rhombohedral GaInS3 [R32] by LDA => isotropic shear modulus μ (Hill approximation) 29.23 GPa, polycrystalline Young's modulus (Hill) 79.36 GPa, c11 147.6 GPa, c12 85.28 GPa, c13 58.52 GPa, c33 139.0 GPa
K3TaO8 [I-42m], neutral K vacancy (4-fold site), 24-atom cell by r²SCAN => average displacement of first-nearest-neighbor atoms away from the defect site 0.014 Å, maximum atomic displacement in the host lattice 0.103 Å
NaCl-type SnTe by SevenNet-l3i5 (machine-learned potential) => volume per atom 33.0 Å³ per atom; vs measured: volume 31.55 Å³/atom (diffraction)
rocksalt PbTe [Fm-3m], (110) facet, 18.2 Å film by r2SCAN+rVV10 => VBM depth below vacuum 4.86 eV; vs measured: PbTe (Fm-3m): ionisation energy 4.9 eV (photoemission threshold)
KNa2AsO4 [I-42m] by r2SCAN+D3(BJ)-ATM (remark: doubtful: it includes the strain energy of another functional's geometry) => formation energy from the elements -1.92 eV atom⁻¹
orthorhombic ordered W0.6Mo0.4 [Fmmm], (010) facet, 9.0 Å film by PBEsol (remark: doubtful: it includes the strain energy of another functional's geometry) => γ_surf 3.58 J/m^2
Hf2Sn6PS15 [Cm], close pair by r²SCAN => pair binding energy (negative = bound) -0.169 eV
trigonal ZnMg2S3 [P-3m1], (11-20) facet, 9.1 Å film by PBE+D3 => VBM depth below vacuum 5.03 eV
monoclinic ZrO2 [P2_1/c], (010) facet, 7.8 Å film by vdW-DF-cx => VBM depth below vacuum 3.56 eV
TaNbP2O10 [P4mm] by PBEsol => bulk elastic modulus 130 GPa
trigonal HfAl2CdO6 [P-3m1] by PBE => c33 293.4 GPa, c44 75.12 GPa
trigonal Al2MgH8 [P-3m1], sheet, 1 layer by PBEsol+D3(BJ) => electron affinity χ 3.16 eV